HSE06@PBE gives Si5C4Ge [I-4] (-0.5% biaxial strain in the (001) plane) a calculated band gap of 1.60 eV.
r2SCAN meta-GGA gives hcp cobalt a density of states within about 0.2 eV of the Fermi level of 0.777 states/eV per atom, a spin polarisation near the Fermi level of -68.45 % and a largest spin moment on one atom of 1.900 μB. In the lab, Co (P63/mmc) shows an ordered moment of 1.71 μB (powder, for Co).
r2SCAN meta-GGA gives a 2D form of MoSSe (remark: doubtful) an electron affinity of 3.90 eV.
DFT (PBEsol) gives BiAlPAs [#25] (at 1 GPa) a lattice constant a of 4.015 Å, a lattice constant b of 4.241 Å, a lattice constant c of 6.261 Å, a density of 5.325 g/cm³, a mean distance to the nearest neighbour of 2.484 Å and a shortest distance from P to its first shell of neighbours of 2.357 Å.